With DFT (PBEsol), we obtain for ordered GaSb0.25As0.5P0.25 (P-42m, no. 111) a lattice constant a of 5.722 Å, a lattice constant c of 5.714 Å, a density of 5.160 g/cm³ and a mean distance to the nearest neighbour of 2.440 Å.
With DFT (PBEsol), we obtain for K3As (Fm-3m) (+2% biaxial strain in the (110) plane, other dimensions held) a calculated smallest direct gap of 0.507 eV.
When unstrained Ta (Im-3m) is measured, the volume is 18.06 Å³/atom (diffraction). Calculations on Ta (Im-3m, no. 229) ((001) plane strained biaxially by -1%) with DFT (PBEsol) yield a volume of 17 Å³/atom.
Calculations on rock-salt NaH ((001) plane strained biaxially by -1%) with HSE06@PBE yield a calculated band gap of 4.9 eV.
Calculations on ordered In0.4Ga0.6Sb (R3m, no. 160) with DFT (PBEsol) yield a volume of 31 Å³/atom.
Calculations on CaCuAlSb2 (P3m1, no. 156) ((0001) plane strained biaxially by -0.75%) with vdW-DF-C09 yield a density of states within about 0.2 eV of the Fermi level of 0.083 states/eV per atom, an energy relative to the unstrained cell of 1.187 meV/atom and a mean in-plane stress, positive in tension of -0.998 GPa.
Experimentally, In2Ge2O7 (C2/m) at ambient pressure has a band gap of 4.43 eV. With HSE06@PBE, we obtain for monoclinic In2Ge2O7 (under 10 GPa) a calculated band gap of 4.1 eV.
With PET-OMat-S+D3(BJ) (machine-learned potential), we obtain for NbAs2 (C2/m, no. 12) (+1% strain along the [100] axis, no transverse cell relaxation) an energy relative to the unstrained cell of 1.552 meV/atom and a uniaxial stress, positive in tension of 2.742 GPa.
Calculations on WTeO6 (P4mm, no. 99) with HSE06@PBE yield a calculated smallest direct gap of 3.201 eV.
Calculations on Pd4SiGe3 (P21/m) (at 9 GPa) with DFT (PBEsol) yield a calculated band gap of 0.0 eV.
When unstrained Si3N4 (P63/m) is measured, the volume is 10.40 Å³/atom (295 K, diffraction). Calculations on β-Si3N4 (uniaxial strain ∥ [0001]: +1.5%) with GFN1-xTB (tight binding) yield a volume of 11 Å³/atom.
With DFT (PBEsol), we obtain for WSiC2 (P3m1) (P3m1 order with 12% unlike pairs) a density of states within about 0.4 eV of the Fermi level of 0.336 states/eV per atom and an energy relative to the P63mc order of -112.5 meV/atom.
Calculations on WSeTe (P63mc) with vdW-DF-cx yield a formation energy of -0.2 eV/atom.
In the lab, Co (Fm-3m) shows a saturation moment per atom of 1.7 μB (close-packed cubic). With revPBE, we obtain for Co (Fm-3m, no. 225) a net magnetic moment of 1.6 μB/atom.
Calculations on NbPtSe2Te2 (P2/m, no. 10) with vdW-DF2 (remark: doubtful: it includes the strain energy of another functional's geometry) yield a formation energy of -0.2 eV/atom.
Experiment gives unstrained LiCl (Fm-3m) an electronic permittivity of 2.75. Calculations on wurtzite LiCl (uniaxial strain ∥ [0001]: +0.8%) with DFT (PBEsol) yield a mean electronic relative permittivity of 2.489.